DFT results

fluorite-type titanium dihydride / MS2 / V/N 7 Å3/atom [lab value: volume 7.42 Å³/atom (diffraction)]
TaW2 [I4/mmm] / SCAN / V/N 16 Å3/atom
NbV3 [Fm-3m, cubic] / PET-OMAD-S (machine-learned potential) / V/N 14 Å3/atom
hcp magnesium metal, +4.5% isotropic strain within the (10-10) plane / GGA-PBEsol / V/N 24 Å3/atom [lab value: unstrained Mg (P63/mmc): volume 23.24 Å³/atom (diffraction)]
tetragonal palladium(II) oxide, P = 15 GPa / GGA-PBEsol / V/N 11 Å3/atom [lab value: PdO (P42/mmc) at ambient pressure: volume 12.23 Å³/atom (diffraction)]
ordered Mg2Sn0.5Si0.5 [P4/mmm, tetragonal] / PET-OMAD-S (machine-learned potential) / V/N 23 Å3/atom
B1 hafnium mononitride / GGA-PBEsol / V/N 11 Å3/atom [lab value: volume 11.53 Å³/atom (diffraction)]
zinc-blende ZnSe [F-43m], +2% biaxial strain in the (001) plane / r²SCAN / V/N 23 Å3/atom [lab value: unstrained ZnSe (F-43m): volume 22.76 Å³/atom (diffraction)]
Cs2AgBiBr6 [Fm-3m], at 3 GPa / GGA-PBEsol / V/N 32 Å3/atom
AlInO3 [R3m, rhombohedral], -1.5% isotropic strain within the (0001) plane / rSCAN / V/N 11 Å3/atom
rutile magnesium fluoride [P4_2/mnm, tetragonal], P = 3 GPa / DFT-LDA / V/N 10 Å3/atom [lab value: MgF2 (P42/mnm) at ambient pressure: volume 10.87 Å³/atom (diffraction)]
Ca2N [R-3m] / MACE-MPA-0 (machine-learned potential) / V/N 24 Å3/atom [lab value: volume 24.02 Å³/atom (298 K, diffraction)]
TiTa2Ru3 [P4/mmm] / GGA-PBE / V/N 15 Å3/atom
cadmium(II) oxide [Fm-3m, cubic] / MACE-MPA-0 (machine-learned potential) / V/N 14 Å3/atom [lab value: volume 12.95 Å³/atom (diffraction)]
Li2O [Fm-3m] / DFT-LDA / V/N 8 Å3/atom [lab value: volume 8.18 Å³/atom (diffraction)]
AlIn2P3 [I-4m2, tetragonal] / rSCAN / V/N 24 Å3/atom